formula & space group & case & method & remark & result & measured \\
\hline
(11-20)-oriented NiSrTeO6 surface & P312 & d_slab = 10.0 Å & r2SCAN+rVV10 & doubtful: the cells may be in different spin or electronic states, so their differences needn't come from the stated change & specific surface energy 1.64 J/m^2 & - \\
CrTiMn2Te6 & R3 & neutral V_Te center (site 2 of 2), 30-atom supercell & HSE06 hybrid DFT & - & net μ_spin per cell 8.367 Bohr magnetons; maximum atom-resolved spin moment 4.500 Bohr magnetons & - \\
In2PdZr & - & slab cut parallel to the (001) plane, roughly 10 angstroms thick, using the ordered phase's crystallographic axes, outermost indium atoms replaced by gallium & DFT (PBEsol) & - & near-Fermi-level density of states (DOS, window half-width ≈ 0.2 eV) 0.689 states/eV per atom & - \\
Ru12Sc2P7 & P-6 & neutral V_Sc center (15-fold site), 42-atom supercell, elemental reference states & r2SCAN+SOC & doubtful: it includes the strain energy of another functional's geometry & ΔEf 4.85 eV & - \\
KRuO3 & R-3m & Ir substituting for Ru, 1 in 8 & r2SCAN-L & doubtful: it includes the strain energy of another functional's geometry & substitutional energy 1.59 eV & - \\
In4TeS3 & Pm & Ge substituting for In (site 3 of 4), 12.5% Ge & r2SCAN meta-GGA & - & lattice parameter along the a axis 4.665 Å; length of lattice vector b 4.055 Å; c 11.09 Å; mean distance between the dopant and its 4 nearest neighbours 2.719 Å; relative change in volume per atom -4.002 % & - \\
D88 Zr5Si3 & - & In_Si center, on 1 of 12 sublattice sites & PET-OMat-S (machine-learned potential) & - & substitutional energy 1.90 eV & - \\
Y3Se2 & R-3m & neutral Y vacancy (6-fold site), 35-atom cell, Y-rich & rMS-RPBEl & doubtful: it includes the strain energy of another functional's geometry & ΔEf 1.39 eV & - \\
K2TeI4 & I4/mmm & - & TASK & - & computed largest spacing between adjacent energy levels near the Fermi level 2.268 eV; computed energy separation between the highest filled and lowest empty states 2.268 eV & - \\
NiPtFe2 & I4/mmm & - & r2SCAN+rVV10 & - & near-Fermi-level density of states (DOS, window half-width ≈ 0.4 eV) 0.592 states/eV per atom; spin polarization near the Fermi level -57.99 %; maximum atom-resolved spin moment 3.130 Bohr magnetons & - \\
Pd3Mn & P63/mmc & neutral He_i center, 24-atom simulation cell, Pd-rich chemical potentials & r2SCAN meta-GGA & - & ΔEf 3.51 eV & - \\
Ba3CaPd & R-3m & Ti substituting for Ca, 1 in 7 & DFT (PBEsol) & - & near-Fermi-level density of states (DOS, window half-width ≈ 0.4 eV) 0.994 states/eV per atom; spin polarization near the Fermi level 10.11 %; net μ_spin per cell 3.162 Bohr magnetons; maximum atom-resolved spin moment 2.725 Bohr magnetons & - \\
PdPtTe3S & P3m1 & nanosheet, 2-layer slab & rVV10 & doubtful: the average over energy may be far from the value at the Fermi level itself, and can even change the other way & near-Fermi-level density of states (DOS, window half-width ≈ 0.2 eV) 0.480 states/eV per atom & - \\
TaV5CrGa & Pmm2 & - & MACE-MPA-0 (machine-learned potential) & - & atomic volume 13.9 Å³/atom & - \\
(001)-oriented perovskite GaYO3 surface & Pnma & d_slab = 10.5 Å & HSE06 hybrid DFT & - & ⟨dNN⟩ 2.009 Å; slab thickness between the outermost nuclei 9.566 Å; minimum atomic pair distance r_min 1.900 Å & - \\
(110)-oriented Al2YLa surface & P4/mmm & d_slab = 10.3 Å & r2SCAN meta-GGA & - & near-Fermi-level density of states (DOS, window half-width ≈ 0.2 eV) 0.558 states/eV per atom & - \\
Ta2CrFe3 & R-3m & neutral Fe-on-Cr antisite, 24-atom cell & r2SCAN meta-GGA & - & mean outward displacement of first-shell atoms from the defect site -0.015 Å; maximum displacement of a host atom from its unrelaxed position 0.018 Å & - \\
V4ZnGeC2 & P-6m2 & (11-20) surface, 7.3 Å film & DFT (PBEsol) & - & E_vac − EF 3.99 eV & - \\
MoLi2OF5 & Cm & neutral Mo_Li center, 27-atom supercell & r2SCAN+rVV10 & doubtful: differences from other cells or methods may come from unequal k-meshes, smearings or other settings & maximum atom-resolved spin moment 1.692 Bohr magnetons & - \\
(11-20)-oriented CuMg2Ca2 surface & R-3m & d_slab = 10.4 Å & HISS & doubtful: it includes the strain energy of another functional's geometry & specific surface energy 0.67 J/m^2 & - \\
(100)-oriented AlNaSe2 surface & I4/mcm & d_slab = 15.1 Å & r2SCAN+D3(BJ)-ATM & - & specific surface energy 0.29 J/m^2 & - \\
CoMn2O6 & - & Tc_Mn center in a sheet, on 1 of 8 sublattice sites & r2SCAN+rVV10 & - & net μ_spin per cell 25.93 Bohr magnetons; maximum atom-resolved spin moment 2.676 Bohr magnetons & - \\
WO2Cl2 & Cc & nanosheet, 2-layer slab & HSE12s & - & computed band gap 3.32 eV & bulk WO2Cl2 (Cc): band gap = 2.8 eV (UV-vis diffuse reflectance) \\
HfAsO4F & C2/m & neutral As interstitial, 28-atom cell, from the pure elements & WC & doubtful: it includes the strain energy of another functional's geometry & ΔEf 1.28 eV & - \\
Pb6SeS5 & P-62m & - & mBJ & doubtful & CBM effective mass 0.14 m_e & - \\
(10-10)-oriented BiAgCa surface & P63mc & d_slab = 16.7 Å & BEEF-vdW & doubtful: it includes the strain energy of another functional's geometry & specific surface energy 0.68 J/m^2 & - \\
SrNa2O2 & P-3m1 & La_Sr center, on 1 of 6 sublattice sites & DSH & doubtful & net μ_spin per cell 0.500 Bohr magnetons; maximum atom-resolved spin moment 0.010 Bohr magnetons & - \\
(11-20)-oriented BiSrO3 surface & R-3 & d_slab = 12.2 Å & HSE06 hybrid DFT & - & ⟨dNN⟩ 2.149 Å; slab thickness between the outermost nuclei 11.02 Å; minimum atomic pair distance r_min 1.984 Å & - \\
(11-20)-oriented RhKF6 surface & R-3m & d_slab = 11.3 Å & BLYP & - & magnetic moment per atom 0.25 μB per atom & - \\
Si2Se & - & neutral Si_Se center in a sheet, 24-atom supercell & DFT-LDA & - & EA 4.64 eV & - \\
AlCd2AgO4 & I-42m & Zn_Cd center, on 1 of 8 sublattice sites & HSE06 hybrid DFT & - & substitutional energy -0.87 eV & - \\
ordered Ba2Al0.5In0.5SnAs & Pm & - & DFT (PBEsol) & - & transverse wave speed cT in a polycrystalline solid 1.679 km/s; ΘD (elastic) 168.9 K & - \\